Calculated properties

NaPdSr3 (space group I4mm) / r2SCAN / formation energy per atom: -0.2 eV atom⁻¹
Br6Li2Sn (space group P-31m) / r²SCAN+D3(BJ) / isotropic shear modulus μ (Hill approximation): 8.22 GPa / VRH Young's modulus: 20.85 GPa / second-order elastic constant C11: 43.09 GPa / second-order elastic constant C12: 11.85 GPa / second-order elastic constant C13: 3.62 GPa
Cl4CrOTl (space group C2), at the lattice parameters of MoTlOCl4 / r²SCAN+rVV10 / largest atomic spin magnetic moment: 1.245 μ_B
Cu7Nb (space group Fm-3m), biaxial ε_∥ = -1.6%, (001) plane / PBEsol (remark: doubtful: the cells may be in different spin or electronic states, so their differences needn't come from the stated change) / E_strained − E_unstrained: -1.041 meV per atom / average of the two in-plane principal stresses (tension taken as positive): -2.941 GPa
Mo2S2Se4Ti (space group P-3m1) / rev-vdW-DF2 / average volume per atom: 20 Å³/atom
krypton (Kr) (space group Fm-3m), 4 GPa / HSE06+BSE / electron–hole binding energy of the lowest direct excitonic state: 0.970 eV / E_opt (first bright exciton): 8.052 eV / 589 nm refractive index with excitonic contributions included: 1.687 [lab value: Kr (solid, Fm-3m) at ambient pressure: exciton binding energy = 1.5 eV (Frenkel exciton ground state), refractive index = 1.367 (at 589 nm, 67 K)]
monoclinic zirconium(IV) oxide (space group P21/c), uniaxial [001] strain of -4.5%, laterally clamped / rigid-ion Morse (force field) / E_strained − E_unstrained: 20.45 meV per atom / uniaxial tensile stress (negative in compression): -13.15 GPa
Al5NiPtRu3 (space group P4mm), +3% shear, axes [001] and [100] / WC / mean density of states in a window of roughly ±0.2 eV centred on E_F: 0.431 states/eV per atom
AlB2-type plutonium diboride (space group P6/mmm) / HSE06 (remark: not the ground state) / calculated bandgap energy: 0.0 eV
CaINSr (space group P-6m2), P3m1 ordering, 100% unlike pairs / PET-OMat-S (machine-learned potential) / average volume per atom: 25 Å³/atom
Hg2STe3Zn2 (space group R3m) / Stillinger-Weber (force field) / frequency of the lowest Γ-point optical mode (negative values denote imaginary frequencies): 31.34 cm^-1
Cu3FeHf4 (space group P4/mmm) / PBEsol / formation energy per atom: -0.2 eV atom⁻¹
FrHgLiS2 (space group I-4m2) / r²SCAN0 / calculated direct band gap: 2.932 eV / median photon energy of the optical transitions: 7.831 eV
GaNi2Y (space group P63/mmc), biaxial ε_∥ = -1.5%, (0001) plane / r2SCAN / mean density of states in a window of roughly ±0.2 eV centred on E_F: 0.558 states/eV per atom / E_strained − E_unstrained: 6.553 meV per atom / average of the two in-plane principal stresses (tension taken as positive): -4.049 GPa
FeB2 (space group Pmmn) / SevenNet-l3i5 (machine-learned potential) (remark: doubtful: it relaxed to a cell whose proportions differ from the given one's by over 8%) / average volume per atom: 7 Å³/atom [lab value: FeB2 (P6/mmm): volume = 8.12 Å³/atom (diffraction)]
CdS3Te2Zn4 (space group Imm2) / PBEsol / average volume per atom: 24 Å³/atom
B2Fe3U (space group P6/mmm), biaxial ε_∥ = +3%, (0001) plane / r2SCAN / lattice constant a: 5.223 Å / lattice constant c: 2.758 Å / crystallographic density D_x: 10.88 g cm⁻³ / average distance from each atom to its closest neighbor: 2.163 Å / shortest B nearest-neighbour distance: 2.043 Å / first-shell B bond distance (max.): 2.043 Å [lab value: unstrained B2Fe3U (P6/mmm): a = 5.051, c = 2.997 Å (diffraction)]
FeNi6W (space group P4/mmm) / PBEsol / mean density of states in a window of roughly ±0.2 eV centred on E_F: 1.218 states/eV per atom / near-E_F spin polarization: -39.71 % / largest atomic spin magnetic moment: 2.940 μ_B / magneto-crystalline anisotropy energy per atom (positive values indicate an easy axis): 0.075 meV per atom / magnetocrystalline anisotropy energy density (positive for an easy axis): 1.083 MJ/m³ / orbital magnetic moment μ_L of the most magnetic species: 0.073 μ_B
GeTiO3 (space group P4mm), at 16 GPa / AM05 / calculated direct band gap: 2.228 eV
Cd2SeTe (space group P-4m2), uniaxial [100] strain of +3%, laterally clamped / Stillinger-Weber (force field) (remark: without LO-TO splitting) / highest-frequency Γ mode without LO–TO splitting: 236 cm^-1
Al2MnO6Ti (space group R3), biaxial ε_∥ = +1%, (0001) plane / rigid-ion Morse (force field) (remark: not the ground state) / average volume per atom: 10 Å³/atom
ScTa5 (space group Cm), 1 GPa / MACE-MPA-0 (machine-learned potential) / average volume per atom: 19 Å³/atom
C3SnTi4 (space group R-3m) / PBEsol / average volume per atom: 12 Å³/atom
Lu6NiIn2 (space group P-62m) / r2SCAN / formation energy per atom: -0.4 eV atom⁻¹
Te3V (space group Cmcm), 0.5 GPa / rev-vdW-DF2 / average volume per atom: 24 Å³/atom
CuMg2 (space group P-3m1) / r2SCAN / crystallographic density D_x: 3.393 g cm⁻³ / average distance from each atom to its closest neighbor: 2.733 Å / lattice constant a: 3.027 Å / lattice constant c: 13.83 Å / Mg-site bond length averaged over the 12 nearest neighbours: 3.043 Å
O4PtZn2 (space group Imma), Imma ordering, 62% unlike pairs / SevenNet-0 (machine-learned potential) / configurational energy (Cmmm ordering taken as zero): 262.3 meV per atom
Au5NiSb (space group P4/mmm), at the lattice parameters of Au5NiAs / r2SCAN / incompressibility: 158 GPa
BeGeNa2P2 (space group P3m1) / MN12-SX / calculated bandgap energy: 2.0 eV
CuNiPdSi3Y3 (space group P-6), biaxial ε_∥ = -1.2%, (0001) plane / r2SCAN / lattice constant a: 6.854 Å / lattice constant c: 3.858 Å / crystallographic density D_x: 6.134 g cm⁻³ / average distance from each atom to its closest neighbor: 2.639 Å / shortest Pd nearest-neighbour distance: 2.714 Å / first-shell Pd bond distance (max.): 2.846 Å
CdSe2Zn (space group P4/mmm) / PBEsol / second-order elastic constant C13: 50.70 GPa / second-order elastic constant C33: 125.3 GPa / second-order elastic constant C44: 29.82 GPa / polycrystalline Poisson's ratio ν (Hill average): 0.313 / polycrystalline longitudinal elastic wave velocity v_l: 4.189 km s⁻¹ / transverse wave speed c_T in a polycrystalline solid: 2.186 km s⁻¹
C5H10N2O7P2 (space group P-1), 4 GPa / r²SCAN+D3(BJ) / hole conductivity effective mass (directional harmonic mean): 3.016 m₀